Simulation summary

In the lab, AgGaS2 (I-42d) shows a volume of 21.15 Å³/atom (diffraction). Calculations on tetragonal AgGaS2 with r²SCAN+rVV10 yield a cell volume per atom of 21.2 Å^3/atom.
With a learned potential, Reuss's bound at 300 K, on a structure that the potential relaxed and DFT didn't, we obtain for DyB3O6 in P1 a MLFF Reuss bound on the bulk modulus at T = 300 K of 52.6 GPa.
Experimentally, Li2MgSiO4 (P21/c) has a volume of 10.51 Å³/atom (diffraction). With r²SCAN, we obtain for Li2MgSiO4 in I-42m a cell volume per atom of 10.1 Å^3/atom.
With r²SCAN, we obtain for indium molybdenum fluoride (InMoF6) in Imma a cell volume per atom of 21.2 Å^3/atom.